According to PBE, MnNiP (P-62m) (-1.6% biaxial strain in the (11-20) plane) has a net spin moment of 0.77 μB/atom. At the PBE+U level, MnCl2 (R-3m) (on the lattice of CoCl2) shows a net spin moment of 1.67 μB/atom. According to PBEsol, FePtPdNi (Cmmm) (+1.5% biaxial strain in the (001) plane) has a net spin moment of 1.07 μB/atom. At the r2SCAN level, MnZnO2 (P-6m2) (remark: not the ground state) shows a net spin moment of 1.24 μB/atom. According to r2SCAN, MnPtTe2 (Pmma) (-1% uniaxial strain along [100]) (remark: doubtful: it relaxed to a cell whose proportions differ from the given one's by over 8%) has a net spin moment of 1.05 μB/atom. At the PBE level, BaNi9Si4 (I4/mcm) shows a net spin moment of 0.00 μB/atom. At the HSE06 level, MnSe (I-4m2) (-2% biaxial strain in the (110) plane) shows a net spin moment of 0.00 μB/atom. At the PBEsol level, MnNF (Pmn21) shows a net spin moment of 0.65 μB/atom. According to r2SCAN, Fe5Co3Ni2 (Cmmm) has a net spin moment of 2.22 μB/atom. At the r2SCAN level, Fe2Co3Ag3 (P4mm) (on the lattice of Fe2Co3Cu3) shows a net spin moment of 1.34 μB/atom. At the HSEsol level, Bi2RuFeO6 (P4/mmm) (at 8 GPa) shows a net spin moment of 0.62 μB/atom. At the PBEsol level, CoNi3O4 (P2/m) (-1.5% uniaxial strain along [100]) shows a net spin moment of 0.12 μB/atom. At the PBEsol level, Y6CoBr10 (P-1) (-2% uniaxial strain along [100]) (remark: doubtful: the cells may differ in a second way, such as a distortion that only some of them made, so their differences needn't come from the stated change) shows a net spin moment of 0.03 μB/atom. At the PBE level, Fe2RhNi5 (Pmmm) shows a net spin moment of 1.24 μB/atom. At the PBEsol level, KFeF3 (P4/mmm) shows a net spin moment of 0.00 μB/atom. At the PBEsol level, pyrophanite (MnTiO3) (R-3) (-4.5% biaxial strain in the (0001) plane) shows a net spin moment of 0.00 μB/atom. At the PBE+U level, EuClBr (Pnma) shows a net spin moment of 2.33 μB/atom. At the PBE level, CrSe (Fm-3m) (at 3 GPa) shows a net spin moment of 1.90 μB/atom. At the PBE level, inverse spinel Fe3O4 (-2.4% biaxial strain in the (001) plane) (remark: not the ground state) shows a net spin moment of 1.83 μB/atom. When unstrained Fe3O4 (inverse spinel, Fd-3m) is measured, the saturation moment per atom is 0.586 μB (low temperature). According to revPBE, RuFe5Pt2 (Cmmm) has a net spin moment of 1.80 μB/atom. According to PBE, VNi2AlO6 (R3) has a net spin moment of 0.40 μB/atom. According to r2SCAN, Co3Ni (P2/m) (+1.5% uniaxial strain along [001]) has a net spin moment of 1.48 μB/atom. At the WC level, CoAg (P-6m2) (-2% uniaxial strain along [11-20]) shows a net spin moment of 0.88 μB/atom. At the PBE+U level, Ba3Nb2CrO9 (P-3m1) shows a net spin moment of 0.13 μB/atom. At the PBEsol level, TaNb2TiCo8 (P3m1) shows a net spin moment of 0.25 μB/atom. According to PBE, CdMnSeTe (P3m1) has a net spin moment of 1.25 μB/atom. According to r2SCAN, Co2PdNi (P21/m) has a net spin moment of 1.22 μB/atom. At the HSEsol level, calcite-type VBO3 (R-3c) shows a net spin moment of 0.40 μB/atom. In the lab, VBO3 (R-3c) shows a saturation moment per atom of 0.362 μB (single crystal, static magnetisation). According to PBE+D3(BJ), WVS3Se (P3m1) (+0.8% biaxial strain in the (0001) plane) has a net spin moment of 0.14 μB/atom. According to PBE+U, NaSrNiF6 (P-31c) has a net spin moment of 0.33 μB/atom. According to revPBE, AgCrSe2 (R-3m) has a net spin moment of 0.75 μB/atom. In experiments on AgCrSe2 (hexagonal delafossite-type, polar R3m), the saturation moment per atom is 0.7 μB (single crystal, in a saturating field, pulsed-field magnetization). At the revPBE level, CoZnO2 (Cm) shows a net spin moment of 0.00 μB/atom.